Simulation summary

Within PET-OMat-S (machine-learned potential), LaYH6O6 [P-6] (-1.2% biaxial strain in the (0001) plane) is found to have a mean atomic volume of 9.5 Å³ per atom.

Co2NiCu [Pmm2] (-2.4% biaxial strain in the (001) plane) was studied in MACE-MPA-0 (machine-learned potential), where its mean atomic volume equals 10.8 Å³ per atom.

Zn2InAl3O8 [Cm] (-1% uniaxial strain along [100]) was studied in GGA-PBE, where its mean atomic volume equals 10.8 Å³ per atom.

C1 O8 Si3 [C2] was studied in GGA-PBE, where its mean atomic volume equals 12.2 Å³ per atom.

the lead niobium oxide Pb4Nb2O9 [P-3m1] (at p = 2 GPa) was studied in r2SCAN meta-GGA, where its mean atomic volume equals 15.6 Å³ per atom.

Within GGA-PBEsol, the hafnium molybdenum nitride HfMoN2 [P-6m2] is found to have a mean atomic volume of 10.5 Å³ per atom.

Cd4 Hg1 S2 Te3 [Cm] (+2% (100) biaxial strain) was studied in GGA-PBE, where its mean atomic volume equals 32.6 Å³ per atom.

Within r2SCAN meta-GGA, the titanium tungsten oxide TiWO5 [Pmn2_1] is found to have a mean atomic volume of 13.2 Å³ per atom.

WZ indium arsenide (at p = 3 GPa) was studied in GGA-PBE, where its mean atomic volume equals 28.1 Å³ per atom. In experiments on InAs (F-43m) at ambient pressure, the volume is 27.79 Å³/atom (diffraction).

Within MACE-MPA-0 (machine-learned potential), marcasite-type cobalt diantimonide (-1% (010) biaxial strain) is found to have a mean atomic volume of 20.4 Å³ per atom.

PbSiS4 [I-4] (at 6 GPa) was studied in GGA-PBEsol, where its mean atomic volume equals 20.8 Å³ per atom.

Within Stillinger-Weber (force field), ordered Cd0.375Hg0.625S [P3m1] is found to have a mean atomic volume of 25.0 Å³ per atom.

ordered Mg0.25Zn0.75O [Amm2] (uniaxial strain ∥ [010]: -0.8%) was studied in vdW-DF-cx, where its mean atomic volume equals 12.0 Å³ per atom.

ordered ZnS0.6Se0.4 [R3m] was studied in Stillinger-Weber (force field), where its mean atomic volume equals 21.0 Å³ per atom.

the Fe-Pt-Ni compound Fe2PtNi [Cmmm] was studied in EAM (force field), where its mean atomic volume equals 11.8 Å³ per atom.

the Ba-Ag-Bi compound BaAgBi [P6_3/mmc] (at p = 1 GPa) was studied in GGA-PBEsol, where its mean atomic volume equals 31.2 Å³ per atom. Experimentally, BaAgBi (P63/mmc) at ambient pressure has a volume of 32.39 Å³/atom (diffraction).

Within GGA-PBE, B2 N1 P1 [R3m] is found to have a mean atomic volume of 9.0 Å³ per atom.

Within PET-OMat-S (machine-learned potential), the Ti-Ta-Co compound TiTa3Co8 [P-4m2] is found to have a mean atomic volume of 12.5 Å³ per atom.

VMoN2 [P-3m1] was studied in r2SCAN meta-GGA, where its mean atomic volume equals 9.3 Å³ per atom.

Within DFT-LDA, the Tl-Al compound TlAl7 [R-3m] is found to have a mean atomic volume of 17.7 Å³ per atom.

the Ni-Ag compound NiAg7 [Cmmm] was studied in EAM (force field), where its mean atomic volume equals 16.5 Å³ per atom.

Ge1 O6 Sn1 Zn2 [C2/m] (uniaxial strain ∥ [001]: -2%) was studied in PET-MAD-S 1.6 (machine-learned potential), where its mean atomic volume equals 11.2 Å³ per atom.

Within PET-OMAD-S+D3(BJ) (machine-learned potential), ordered In0.5Al0.5Sb [Pmc2_1] is found to have a mean atomic volume of 30.6 Å³ per atom.

marcasite-type ruthenium diphosphide (at p = 12 GPa) was studied in GGA-PBEsol, where its mean atomic volume equals 13.6 Å³ per atom. When RuP2 (Pnnm) at ambient pressure is measured, the volume is 14.42 Å³/atom (diffraction).